Calculated properties

Mo$_3$CrN$_4$ [P$\bar{6}$m2], -0.8% biaxial strain in the (0001) plane; SevenNet-0 (machine-learned potential); energy relative to the unstrained cell 2.481 meV/atom; mean in-plane stress, positive in tension -5.167 GPa
ordered GeS$_{0.25}$Se$_{0.625}$Te$_{0.125}$ [Pm], +2% uniaxial strain along [100], other dimensions held; LDA; hole mass (harmonic mean over directions) 0.474 m_e
Mn2CoO3 [Immm]; MACE-MPA-0 (machine-learned potential); volume 11.2 Å³/atom
Be$_2$C [Fm$\bar{3}$m]; PBE; volume 6.8 Å³/atom; vs lab value: volume 6.77 Å³/atom (diffraction)
Co$_2$PtPd [Cmmm], spins ferromagnetic; PBE; net moment 1.13 μB/atom
LiCaCuAl [F$\bar{4}$3m]; WC; density of states within about 0.2 eV of the Fermi level 0.610 states/eV per atom; mean Fermi velocity 4.136 10⁵ m/s
BaZrO$_3$ [Cmmm], on the lattice of PbZrO3; HSE06@PBE; computed smallest direct gap 5.202 eV; vs lab value: unstrained BaZrO3 (cubic perovskite, Pm-3m): smallest direct gap 4.86 eV (UV-visible transmittance)
LiCrAsI [P3m1]; PBE (remark: without LO-TO splitting); top optical phonon 313 cm-1
HgBa2Ca2Cu3O8 [P4/mmm]; LDA; energy of formation -2.10 eV/atom
Ga$_3$NPAs [P3m1]; PET-OMat-S (machine-learned potential); bulk modulus 80 GPa
ordered CdIn$_{0.5}$Ga$_{1.5}$O$_4$ [R$\bar{3}$m]; PBE (remark: doubtful); hole mass (harmonic mean over directions) 2.587 m_e
TiNbMoSi$_6$ [P2], +2.4% biaxial strain in the (001) plane; PBEsol; lattice constant a 4.804 Å; lattice constant b 6.649 Å; lattice constant c 4.694 Å; density 5.216 g/cm³; mean distance to the nearest neighbour 2.578 Å; shortest distance from Nb to its first shell of neighbours 2.633 Å
Y$_2$GeSiO$_7$ [Cm], +2% biaxial strain in the (001) plane; MACE-MPA-0 (machine-learned potential); volume 14.2 Å³/atom
TiNbN$_2$ [P4/mmm], +0.8% biaxial strain in the (110) plane; LDA; volume 9.9 Å³/atom
PbSi$_3$C$_2$Ge$_2$ [P3m1]; PBE; density of states within about 0.2 eV of the Fermi level 0.208 states/eV per atom
Mg2Zn2Se3Te [P3m1], on the lattice of Mg2Cd2Se3Te; PBE; computed smallest direct gap 0.570 eV